Calculated properties

ordered In0.25Ga0.75Sb (space group P-4m2, no. 115) / PET-OMAD-S (machine-learned potential) / B_0 46 GPa
MoGeC2 (space group R3m, no. 160) / PBE / electronic DOS in a window of about ±0.2 eV centered on the Fermi energy 0.385 states/eV per atom / ⟨v_F⟩ 3.131 10⁵ m/s
AuInBi (space group P4/nmm, no. 129) / LDA (remark: doubtful: it includes the strain energy of another functional's geometry) / formation energy per atom -0.06 eV/atom
cubic magnesium stannide / LDA (remark: doubtful) / electronic DOS in a window of about ±0.2 eV centered on the Fermi energy 0.086 states/eV per atom
YPb3 (space group Pm-3m) / PBEsol / B_0 57 GPa
hexagonal diamond silicon / PBE / longitudinal sound velocity v_l (polycrystalline) 8.648 km s⁻¹ / transverse elastic wave velocity in the polycrystal 5.192 km s⁻¹ / Debye temperature Θ_D from the average sound velocity 625.7 K; vs measured: Si (Fd-3m): longitudinal speed of sound 8.97 km/s, transverse speed of sound 5.4 km/s; Si (phase not stated): Debye temperature 625 K (100 to 300 K, calorimetric, chosen to fit specific heat at 100-300 K)
Ir2CuAl (space group P3m1, no. 156) / r²SCAN / electronic DOS in a window of about ±0.2 eV centered on the Fermi energy 0.794 states/eV per atom / ⟨v_F⟩ 2.879 10⁵ m/s / Voigt–Reuss–Hill shear modulus 120.2 GPa / VRH Young's modulus 308.3 GPa / single-crystal elastic constant C11 432.6 GPa / single-crystal elastic constant C12 150.1 GPa
rock-salt lithium chloride (space group Fm-3m, no. 225), +3% biaxial strain parallel to (110) / PBEsol / average volume per atom 16.9 A^3/atom; vs measured: unstrained LiCl (Fm-3m): volume 17.00 Å³/atom (diffraction)
AlB2N2P (space group I-4m2), -1.2% biaxial strain in the (001) plane / PET-MAD-S 1.6 (machine-learned potential) / average volume per atom 9.2 A^3/atom
RuO2 (space group P42/mnm), +1% uniaxial strain along [001], other dimensions held / r²SCAN / electronic DOS in a window of about ±0.2 eV centered on the Fermi energy 0.479 states/eV per atom / ħω_p (directional average) 3.336 eV / basal-plane Drude plasma energy ħω_p 3.404 eV / bare c-axis plasma frequency ω_p,c 3.198 eV / orientationally averaged ρλ figure of merit 15.01 10⁻¹⁶ Ω m² / in-plane ρ_0 × λ (⊥ c) 14.41 10⁻¹⁶ Ω m²; vs measured: RuO2 (P42/mnm): plasma energy 3.16 eV (in the basal plane, for light polarised along a, at 10 K and at room temperature, from optical reflectivity, on a single crystal); unstrained RuO2 (P42/mnm): plasma energy 5.22 eV (Drude term of Drude-Lorentz fit, bulk)
Ca2ZnP2 (space group I4/mmm) / PBEsol+D3(BJ) / single-crystal elastic constant C11 93.87 GPa / single-crystal elastic constant C12 39.21 GPa / single-crystal elastic constant C13 5.03 GPa / single-crystal elastic constant C33 113.2 GPa / single-crystal elastic constant C44 -5.95 GPa
ordered GaSb0.75As0.25 (space group P-43m, no. 215) / PBEsol / mass per unit volume 5.517 g cm⁻³ / mean nearest-neighbor separation 2.554 Å / length of lattice vector a 6.004 Å / average distance from Sb to its 4 nearest neighbors 2.632 Å / average distance from As to its 4 nearest neighbors 2.507 Å